compound, symmetry, system, method, remark, result, expt.
NaAsCO, R-3, -, r²SCAN, -, ρ_calc 2.861 g/cm^3; mean NN distance 1.858 angstrom; unit-cell parameter a 15.07 angstrom; c-axis lattice parameter 6.685 angstrom; As-site bond length averaged over the 2 nearest neighbours 1.735 angstrom, -
monoclinic TaNaCs2TeSe3, "Cm, monoclinic", -, r²SCAN, -, ρ_calc 4.596 g/cm^3; mean NN distance 2.802 angstrom; unit-cell parameter a 7.596 angstrom; b-axis length 12.97 angstrom; c-axis lattice parameter 6.981 angstrom; cell angle beta (conventional cell) 118.8 degrees, -
monoclinic PbSn2Ta9, "C2/m, monoclinic", -3.6% biaxial strain in the (100) plane, PET-OMAD-S (machine-learned potential), -, mean atomic volume 18.2 Å3/atom, -
2H-WS2, "P63/mmc, hexagonal", -3% uniaxial strain along [1-100], PET-OMAD-S+D3(BJ) (machine-learned potential), -, average lattice thermal conductivity at 300 K 128.9 W/(m·K); in-plane (⊥ c) lattice thermal conductivity at 300 K 189.8 W/(m·K); κL along the c axis at 300 K 7.006 W/(m·K); directionally averaged lattice thermal conductivity at 300 K without isotope scattering 168.0 W/(m·K), "unstrained WS2 (P63/mmc): thermal conductivity 53 W/(m K) (bilayer), thermal conductivity 124 W/(m K) (in the basal plane, 295 K), thermal conductivity 2.9 W/(m K) (along c, 295 K, frequency-domain thermoreflectance)"
Pt3Au2, P-3m1, -, GGA-PBEsol, -, formation enthalpy 0.05 eV atom⁻¹, -
monoclinic ordered Cd0.25Zn0.75Te, "Pm, monoclinic", -, GGA-PBEsol, doubtful, static relative permittivity 11.2, -
orthorhombic Bi6Ca4O13, "Amm2, orthorhombic", -, r2SCAN+D3(BJ), -, directional harmonic mean hole mass ⟨1/mh*⟩⁻¹ 1.225 m0, -
monoclinic As2Se3, P21/c, +2.25% biaxial strain in the (010) plane, HSE12, -, computed Eg (direct) 2.523 eV, "unstrained As2Se3 (phase not stated): smallest direct gap 2.2 eV (single crystal, optical absorption and photoconduction)"
cubic Ni4ZnZr, "F-43m, cubic", at 2.5 GPa, LDA (VWN), -, electronic DOS in a window of about ±0.2 eV centered on the Fermi energy 0.605 states/eV per atom, -
tetragonal In2Ba3O6, "I4/mmm, tetragonal", +2% uniaxial strain along [110], r2SCAN50, -, computed Eg (direct) 5.649 eV, -
Pt4GeSi, P4/mmm, -, r2SCAN+SOC, -, mean atomic volume 16.0 Å3/atom, -
GaAl3AsBi3, P3m1, -, DFT-LDA, -, formation enthalpy -0.03 eV atom⁻¹, -